Computed values

| Compound | Space group | System | Functional | Calculated bandgap [eV] | observed |
|---|---|---|---|---|---|
| Ba2HfSTe2Se | Immm | +1.6% biaxial strain in the (010) plane, other dimensions held | HSE06 | 0.91 | - |
| K2CdSiTe4 | I-42m | I-42m site ordering, fraction of unlike pairs = 100% | sX-LDA | 1.50 | - |
| AgGaP2Se6 | P-31c | (0001) in-plane biaxial strain of +1% | HSE06+D3 | 1.42 | unstrained AgGaP2Se6 (α, orthorhombic, Pbca): band gap 2.6 eV |
| Ca3GeSe4 | P4/mmm | - | TASK | 1.36 | - |
| CS2 | Pbcn | - | PBEsol+D3 | 3.20 | - |
| gamma-Si3N4 | Fd-3m | (111) in-plane biaxial strain of +3% | DD-RSH-CAM | 4.58 | unstrained Si3N4 (cubic spinel, Fd-3m): band gap 4.8 eV (powder, soft X-ray absorption and emission spectroscopy) |
| cubic perovskite TlNiF3 | - | (110) in-plane biaxial strain of -1% | PBEsol+DMFT | 4.83 | - |
| SrLa2Te2F4 | I4/mmm | - | PBEsol+D3 | 0.71 | - |
| C16H6S6 | C2/c | at a pressure of 2 GPa | mTASK | 1.72 | - |
| CoCu5 | P2/m | - | HSE12s | 0.00 | - |
| Ba2AcLaO4I2 | Pm | Amm2 site ordering, fraction of unlike pairs = 71% | HSE06 | 4.39 | - |
| Tl2AuI3Br2 | P-1 | - | LC-ωPBE | 4.77 | - |